Crystal & Space group & Functional & Average volume per atom [Å^3/atom] & experiment \\
\hline
stannite-type SnZnCu$_2$S$_4$ & - & r2SCAN meta-GGA & 19.8 & SnZnCu2S4 (I-4): volume 20.02 Å³/atom (293 K, diffraction) \\
LaTh3S4 & C2/m & r2SCAN meta-GGA & 23.9 & - \\
orthorhombic TiZnCu$_2$Se$_4$ & Pmn2$_1$, no. 31 & r2SCAN meta-GGA & 22.0 & - \\
orthorhombic Sn$_2$Nb & Fddd, no. 70 & r2SCAN meta-GGA & 22.5 & volume 22.12 Å³/atom (diffraction) \\
triclinic Na$_6$MgTi$_3$Si$_2$O$_{24}$P$_4$ & P1, no. 1 & r2SCAN+rVV10 & 11.9 & - \\
orthorhombic InScN$_2$ & Pmc2$_1$, no. 26 & HSE06 hybrid DFT & 14.8 & - \\
triclinic Ag$_8$IrB$_7$C$_{32}$N$_{32}$ & P1, no. 1 & r2SCAN meta-GGA & 17.8 & - \\
Hf3B4 & Immm & DFT (PBEsol) & 11.4 & - \\